Calculated properties

When cubic NbP in Fm$\bar{3}$m is calculated with DFT-r2SCAN, the average DOS within approximately ±0.2 eV of the Fermi level is 0.695 states/eV per atom, the average Fermi velocity is 7.372 10⁵ m/s, the G$_{VRH}$ is 88.95 GPa, the modulus of elasticity (Hill average) is 228.6 GPa, the stiffness matrix element C11 is 417.0 GPa and the stiffness matrix element C12 is 57.33 GPa.

When orthorhombic Ta$_2$CSi in Pmc2$_1$ is calculated with PET-OMAD-S (machine-learned potential) (remark: doubtful: it relaxed to a cell whose proportions differ from the given one's by over 8%), the K$_0$ is 169 GPa.

We ran DFT-PBEsol on orthorhombic Y$_2$Sc$_5$N$_7$ in Immm and found that its ΔH$_f$ is -2.0 eV atom⁻¹.

When tetragonal Sr$_2$TiNbO$_6$ in P4/mmm is calculated with DFT-PBEsol, the lattice parameter along the a axis is 5.592 angstrom, the c-axis length is 3.968 angstrom, the density is 5.515 g/cm³, the nearest-neighbor distance averaged over all atoms is 2.140 angstrom, the shortest bond length from Sr to its first coordination sphere is 2.796 angstrom and the longest center-to-vertex distance in the Sr coordination polyhedron is 2.801 angstrom.

When cubic PbNbO$_3$ in Pm$\bar{3}$m is calculated with DFT-PBEsol, the ΔH$_f$ is -2.1 eV atom⁻¹.

When rhombohedral Sb$_2$S$_3$ in R$\bar{3}$m (+1.5% isotropic strain within the (0001) plane) is calculated with DFT-HSE06, the theoretical E$_g$ (direct) is 0.512 eV. In experiments on unstrained Sb2S3 (Pnma), the smallest direct gap is 1.72 eV (single crystal, direct, optical absorption).

When ZrFe6Ga6 in Immm is calculated with DFT (LDA), the V/N is 13 Å3/atom.

We ran DFT-r2SCAN on ScNbO4 in P-4m2 and found that its theoretical E$_g$ (direct) is 2.610 eV. In the lab, ScNbO4 (monoclinic wolframite-type, P2/c) shows a band gap of 4.8 eV (powder, UV-vis diffuse reflectance).